Calculated properties

h-TiAl2 (biaxially strained by -1.2% in the (001) plane) was studied in PET-OMAD-S (machine-learned potential) (remark: without LO-TO splitting), where its highest zone-center phonon frequency equals 356 cm-1.
Within LDA, h-BN (P63/mmc) (-3% biaxial strain in the (0001) plane, other dimensions held) is found to have an energy relative to the unstrained cell of 62.79 meV/atom and a mean in-plane stress, positive in tension of -40.44 GPa.
zinc-blende InP (F-43m) (+1.5% biaxial strain in the (001) plane) was studied in PBE+D3(BJ), where its volume equals 26.1 Å³/atom. Measurements on unstrained InP (F-43m) find a volume of 25.41 Å³/atom (diffraction).
ZrWNi (Imma) (ferromagnetic) was studied in PBE, where its density of states within about 0.4 eV of the Fermi level equals 1.217 states/eV per atom, its spin polarisation near the Fermi level equals -0.53 % and its largest spin moment on one atom equals 0.162 μB.
Ba2ZrGeO6 (Amm2) was studied in LDA (remark: doubtful: it includes the strain energy of another functional's geometry), where its formation energy equals -3.17 eV/atom.
Within PET-OMat-S+D3(BJ) (machine-learned potential), ordered In0.75Ga0.25N (P-43m) (biaxially strained by +2.4% in the (110) plane) is found to have a volume of 15.1 Å³/atom.
Cu2Ga2SSe3 (P3m1) was studied in LDA (remark: doubtful), where its density of states at the Fermi level equals 0.505 states/eV per atom.
Within PBE, Au3Ni3Sn2 (P-6m2) is found to have a volume of 16.8 Å³/atom.